Simulation summary

compound; symmetry; case; functional; remark; volume calculated with the RPBE functional [Å3/atom]; E_form (GGA-RPBE) [eV/atom]; measured
ordered Hf0.25Zr0.75; Pm-3m; compare: mixture; RPBE; -; 23.65; 0.052; -
PtGa; P213; compare: structure; RPBE; -; 15.68; -0.614; formation enthalpy = -114.6 kJ/mol, or -0.5939 eV/atom (298 K, direct synthesis calorimetry)
LiH2AsO4; Fdd2; compare: mixture; RPBE; -; 12.05; -1.217; LiH2AsO4 (Pna21): volume = 11.31 Å³/atom (diffraction)
PbSnTe4; P3m1; compare: mixture; RPBE; -; 38.96; -0.087; -
TiSiS; P4/nmm; compare: mixture; RPBE; -; 15.30; -0.887; -
β-Ni3Sb; -; compare: mixture; RPBE; -; 13.42; -0.075; "Ni3Sb (Pmmn): volume = 13.02 Å³/atom (diffraction); Ni3Sb (δ, Pmmn): formation enthalpy = -75.3 kJ/mol"
Nd3ZrSb5; P63/mcm; compare: mixture; RPBE; 4f levels left out; 28.50; -0.938; -
Na3PO4; Pmn21; compare: structure; RPBE; -; 14.84; -2.055; Na3PO4 (tetragonal, P-421c): formation enthalpy = -1917 kJ/mol (298 K)
K3CuMo2O8; C2/c; compare: mixture; RPBE; -; 23.49; -1.867; -
CrB-type CaSi; -; compare: elements; RPBE; -; 24.54; -0.504; volume = 24.22 Å³/atom (diffraction), formation enthalpy = -99.21 kJ/mol (powder, 298 K, Knudsen effusion mass spectrometry and microbalance)
TlSe-type InGaTe2; I4/mcm; compare: elements; RPBE; -; 33.65; -0.311; -